Computed values

- Hf2CN (C2/m): DFT (PBE) volume per atom 12 A^3/atom
- cubic aluminium nitride (F-43m): SevenNet-l3i5 (machine-learned potential) volume per atom 11 A^3/atom [experiment: AlN (P63mc): volume = 10.43 Å³/atom (diffraction)]
- magnesium metagermanate (C2/m): DFT (PBEsol) volume per atom 11 A^3/atom [experiment: MgGeO3 (C2/c): volume = 10.88 Å³/atom (293 K, diffraction)]
- niobium diphosphide (C2/m): DFT (PBEsol) volume per atom 16 A^3/atom
- In3GaPSb3 (Amm2): PET-MAD-S 1.6+D3(BJ) (machine-learned potential) volume per atom 30 A^3/atom
- alpha-GeSe (Pnma): DFT-LDA volume per atom 22 A^3/atom [experiment: volume = 22.57 Å³/atom (diffraction)]
- Hf2Ti6C5 (R-3m): DFT (PBEsol) volume per atom 13 A^3/atom
- rubidium fluoroborate (Cmcm): DFT (PBEsol) volume per atom 18 A^3/atom [experiment: RbBF4 (Pnma): volume = 15.61 Å³/atom (diffraction)]
- TiSi3C4 (P3m1): DFT (PBE) volume per atom 11 A^3/atom
- CdZnCl4 (C2/m): PBE+D3(BJ) volume per atom 23 A^3/atom
- Li2ZnGe (F-43m): DFT (PBEsol) volume per atom 14 A^3/atom [experiment: volume = 14.28 Å³/atom (diffraction)]
- BC8 germanium: GFN1-xTB (tight binding) volume per atom 23 A^3/atom [experiment: Ge (Fd-3m): volume = 22.64 Å³/atom (298 K, diffraction)]
- ZrSiC2 (P63mc): DFT (PBEsol) volume per atom 13 A^3/atom
- CdZnSe2 (P3m1): Stillinger-Weber (force field) volume per atom 25 A^3/atom
- TiCo6Ge6 (P6/mmm): DFT (PBE) volume per atom 13 A^3/atom
- fluorite-type CoSi2 (Fm-3m): r2SCAN meta-GGA volume per atom 13 A^3/atom [experiment: volume = 12.87 Å³/atom (diffraction)]
- platinum(IV) fluoride (Fdd2): DFT (PBE) volume per atom 14 A^3/atom [experiment: volume = 12.71 Å³/atom (293 K, diffraction)]
- Mg2TiSiO6 (Cm): DFT (PBE) volume per atom 10 A^3/atom
- In3Ga5As8 (Cm): MACE-MPA-0 (machine-learned potential) volume per atom 26 A^3/atom
- ScGeSbTe4 (R3m): rev-vdW-DF2 volume per atom 30 A^3/atom
- WMoIrCoCu4 (Amm2): PET-OMat-S (machine-learned potential) volume per atom 13 A^3/atom
- rocksalt caesium hydride (Fm-3m): DFT (PBE) volume per atom 34 A^3/atom [experiment: volume = 32.40 Å³/atom (diffraction)]
- Ba2SrCaTi4O12 (I4/mmm): BLYP volume per atom 13 A^3/atom
- SnSiO4 (C2221): DFT (PBEsol) volume per atom 16 A^3/atom